Calculated properties

At the DFT-r2SCAN level, monoclinic ordered In0.5Al0.5P0.5Sb0.5 (P2_1/m, monoclinic) shows a cell length a of 3.806 angstrom, a cell length b of 4.969 angstrom, a unit cell dimension c of 9.813 angstrom, a ρ of 5.308 g cm⁻³, an average nearest-neighbour interatomic distance of 2.582 angstrom and a conventional unit-cell parameter β of 96.87 deg.

According to DFT-HSE06, tetragonal CaCuSbSr (I-4m2, tetragonal) has a mixing enthalpy with respect to Fm-3m Sr2CuSb and Fm-3m Ca2CuSb of 11.97 meV per atom.

According to HISS+SOC, a neutral sulfur vacancy defect (v_S) (site 2 of 3) in rhombohedral HfS7SeSn3 (R3m, rhombohedral) (24-atom cell) has a computed largest energy gap near the Fermi level of 1.230 eV and a computed highest occupied to lowest unoccupied eigenvalue gap of 1.230 eV.

At the PET-OMat-S (machine-learned potential) level, a neutral nitrogen vacancy defect (v_N) (site 3 of 4) in orthorhombic ordered In0.75Al0.25N (Pmn2_1, orthorhombic) (32-atom cell, from the pure elements) shows an E_f of 0.99 eV.

At the GW (G0W0@r2SCAN) level, a neutral selenium vacancy defect (v_Se) (site 2 of 3) in monoclinic ordered SnPtS2.5Se1.5 (Pm, monoclinic) (24-atom cell) shows a computed largest energy gap near the Fermi level of 0.779 eV and a computed highest occupied to lowest unoccupied eigenvalue gap of 0.779 eV.

According to DFT-r2SCAN, tantalum replacing titanium (Ta_Ti) (12-fold site) in tetragonal Te4Ti5 (I4/m, tetragonal) (1 in 15) has a cell length a of 10.21 angstrom, a unit cell dimension c of 3.748 angstrom, an average distance from the dopant site to its 12 nearest neighbors of 2.924 angstrom and a relative change in volume per atom of 0.049 %.

In experiments on CoNi (alloy, Fm-3m), the saturation moment per atom is 1.235 μB (magnetic induction). According to DFT (LDA), hexagonal CoNi (P-6m2, hexagonal) has a magnetization M of 1.13 μB/atom.

In the lab, undoped CuGaTe2 (I-42d) shows a band gap of 1.24 eV (at about 300 K). At the HSEsol level, chromium replacing gallium (Cr_Ga) in chalcopyrite copper gallium telluride (1 in 10) (remark: doubtful: the k-mesh, or the interpolation on it, may be too coarse) shows a computed largest energy gap near the Fermi level of 0.733 eV.